According to HSE03, RhTa5 in Cmmm (uniaxial [100] strain of +1%) has a volume per atom of 17.2 Å³ per atom. In the lab, unstrained C14H14N4O6 (P-1) shows a volume of 9.12 Å³/atom (100 K, diffraction). At the PET-OMat-S+D3(BJ) (machine-learned potential) level, C14H14N4O6 in P-1 (uniaxial [010] strain of -1.2%) shows a volume per atom of 8.8 Å³ per atom. According to r2SCAN meta-GGA, Si5CSn4 in R3m (+1% (11-20) biaxial strain) has a volume per atom of 23.8 Å³ per atom. According to HSE06 hybrid DFT, ScSiO in R-3m has a volume per atom of 14.6 Å³ per atom. Measurements on NpBr3 (P63/m) find a volume of 29.73 Å³/atom (diffraction). At the SevenNet-0+D3(BJ) (machine-learned potential) level, NpBr3 in P6_3/m shows a volume per atom of 29.1 Å³ per atom. According to MACE-MPA-0+D3(BJ) (machine-learned potential), Y2CaO4 in Fd-3m has a volume per atom of 15.9 Å³ per atom. According to HSE06 hybrid DFT, chalcopyrite BeCN2 has a volume per atom of 6.0 Å³ per atom. At the CAM-B3LYP level, PbHg5S2Te4 in P3m1 shows a volume per atom of 33.9 Å³ per atom. According to MS-PBEl, CoAuO2 in P6_3/mmc (uniaxial [0001] strain of -1.5%) has a volume per atom of 11.0 Å³ per atom. At the PET-MAD-S 1.6 (machine-learned potential) level, AlInB2P4 in P3m1 (-4.5% (0001) biaxial strain) shows a volume per atom of 15.9 Å³ per atom. Experimentally, SnSrO3 (Pnma) has a volume of 13.13 Å³/atom (diffraction). According to MACE-MPA-0 (machine-learned potential), tetragonal SnSrO3 in I4/mcm has a volume per atom of 13.7 Å³ per atom. According to r2SCAN meta-GGA, Al3Ru4Nb in Cmmm has a volume per atom of 13.9 Å³ per atom. According to PET-OMat-S (machine-learned potential), elpasolite TbKCs2Cl6 has a volume per atom of 36.6 Å³ per atom. At the PET-OMat-S (machine-learned potential) level, La2YbO4I in P4/mmm (+3% (001) biaxial strain) shows a volume per atom of 20.5 Å³ per atom. Experiment gives CoCuP2O7 (P1) at ambient pressure a volume of 10.79 Å³/atom (293 K, diffraction). According to DFT (PBEsol), CoCuP2O7 in C2 (8 GPa) has a volume per atom of 10.1 Å³ per atom. According to rigid-ion Morse (force field), CoMg2O3 in Immm (remark: not the ground state) has a volume per atom of 9.5 Å³ per atom. At the DFT (PBEsol) level, YGa2ScN4 in Pmm2 shows a volume per atom of 13.6 Å³ per atom. At the WC level, MnNaCsH6 in F-43m shows a volume per atom of 15.9 Å³ per atom. According to PET-OMat-S (machine-learned potential), Ir13Fe3 in Amm2 has a volume per atom of 14.0 Å³ per atom. Experiment gives unstrained C18H10Cl2O2S2 (P-1) a volume of 11.20 Å³/atom (130 K, diffraction). At the rVV10 level, C18H10Cl2O2S2 in P-1 (uniaxial [100] strain of +0.75%) shows a volume per atom of 11.0 Å³ per atom. At the rev-vdW-DF2 level, MgAs4O8 in P-1 shows a volume per atom of 13.7 Å³ per atom. In experiments on unstrained Au2Nb3 (I4/mmm), the volume is 17.34 Å³/atom (diffraction). According to r2SCAN meta-GGA, Au2Nb3 in I4/mmm (uniaxial [001] strain of -1.5%) has a volume per atom of 17.6 Å³ per atom. At the r²SCAN+rVV10 level, Hf4S in Pm-3m shows a volume per atom of 21.5 Å³ per atom. According to DFT (PBEsol), YNiIn5 in P4/mmm has a volume per atom of 21.7 Å³ per atom.